Calculated properties

CrWF7 (P-1) / r²SCAN+U+rVV10 / V/N 13 Å^3/atom
Li4InO2 (R-3m) / r²SCAN / V/N 12 Å^3/atom
MgTa2N4 (Pnma) / r²SCAN / V/N 11 Å^3/atom
rhombohedral Bi2Se3 (R-3m) / rev-vdW-DF2 / V/N 29 Å^3/atom [measured: volume 28.38 Å³/atom (diffraction)]
Y3FeNi (C2/m) / r²SCAN / V/N 24 Å^3/atom
MoOs8Ir (Amm2) / r²SCAN / V/N 14 Å^3/atom
Sr2Sb (I4/mmm) / r²SCAN+rVV10 / V/N 37 Å^3/atom [measured: volume 36.29 Å³/atom (diffraction)]
Co2Ga3 (I4/mmm) / r²SCAN / V/N 14 Å^3/atom
TaVGe2 (Cmcm) / r²SCAN / V/N 16 Å^3/atom
CuC8 (Pmmm) / r²SCAN+rVV10 / V/N 9 Å^3/atom
BaNiTe3 (P-1) / r²SCAN / V/N 33 Å^3/atom
ZrWSe4 (P2/m) / r²SCAN+rVV10 / V/N 24 Å^3/atom
Cu3NbO4 (C2/c) / r²SCAN / V/N 13 Å^3/atom
LiCoBr2F (P-1) / r²SCAN+U / V/N 20 Å^3/atom
Ca(BrO3)2 (P-3) / r²SCAN+rVV10 / V/N 15 Å^3/atom
Nb2Ni3P4 (P2_1/m) / r²SCAN+rVV10 / V/N 14 Å^3/atom